PbSn2C3 [P3m1] by DFT (PBEsol) (remark: without LO-TO splitting) -> ω$_{max}$(Γ) 631 cm^-1
SnSi4C5 [P3m1], -0.8% biaxial strain in the (0001) plane by PET-OMAD-S (machine-learned potential) (remark: without LO-TO splitting) -> ω$_{max}$(Γ) 907 cm^-1
zinc-blende ZnS [F$\bar{4}$3m, #216], +3% biaxial strain in the (001) plane by BLYP (remark: without LO-TO splitting) -> ω$_{max}$(Γ) 228 cm^-1 [observed: unstrained ZnS (F-43m): highest zone-centre phonon 278 cm⁻¹ (at 16 K, by Raman scattering)]
WC-type tantalum(III) nitride by DFT (PBE) (remark: without LO-TO splitting) -> ω$_{max}$(Γ) 530 cm^-1
ordered Zn$_{0.5}$Hg$_{0.5}$I$_{2}$ [P$\bar{4}$m2, #115] by PBE+D3(BJ) (remark: without LO-TO splitting) -> ω$_{max}$(Γ) 195 cm^-1
rock-salt HfC [Fm-3m] by DFT (PBEsol) (remark: without LO-TO splitting) -> ω$_{max}$(Γ) 451 cm^-1
TiZrBa$_{2}$O$_{6}$ [Fm$\bar{3}$m, #225], +1.6% biaxial strain in the (110) plane by DFT (r2SCAN) (remark: without LO-TO splitting) -> ω$_{max}$(Γ) 755 cm^-1
Mg$_{2}$RbAsSe [I$\bar{4}$m2, #119], -0.5% biaxial strain in the (001) plane by DFT (PBEsol) (remark: without LO-TO splitting) -> ω$_{max}$(Γ) 320 cm^-1
L12 Ir$_{3}$Zr [Pm$\bar{3}$m, #221], +1% biaxial strain in the (001) plane by DFT (PBE) (remark: doubtful: differences from other cells or methods may come from unequal k-meshes, smearings or other settings; without LO-TO splitting) -> ω$_{max}$(Γ) 198 cm^-1
Mg$_{2}$GeZnO$_{4}$ [P4/mmm, #123] by MACE-MPA-0 (machine-learned potential) (remark: without LO-TO splitting) -> ω$_{max}$(Γ) 367 cm^-1
WLiO$_{3}$ [R$\bar{3}$c, #167] by DFT (PBE) (remark: without LO-TO splitting) -> ω$_{max}$(Γ) 811 cm^-1
ordered Cd$_{0.8}$Zn$_{0.2}$Te [Imm2, #44] by PET-MAD-S 1.6 (machine-learned potential) (remark: without LO-TO splitting) -> ω$_{max}$(Γ) 173 cm^-1
BiPt$_{2}$SrP [I4mm, #107] by PET-OMat-S (machine-learned potential) (remark: without LO-TO splitting) -> ω$_{max}$(Γ) 224 cm^-1
gamma titanium monoaluminide, +1% uniaxial strain along [100] by MACE-MPA-0 (machine-learned potential) (remark: without LO-TO splitting) -> ω$_{max}$(Γ) 276 cm^-1
ordered Cd$_{0.5}$Zn$_{0.5}$O [P3m1, #156], +2% biaxial strain in the (0001) plane by DFT (PBEsol) (remark: without LO-TO splitting) -> ω$_{max}$(Γ) 516 cm^-1
ordered Sn$_{0.5}$Ge$_{0.5}$O$_{2}$ [Cmmm, #65], +3% uniaxial strain along [001], other dimensions held by PET-MAD-S 1.6 (machine-learned potential) (remark: without LO-TO splitting) -> ω$_{max}$(Γ) 770 cm^-1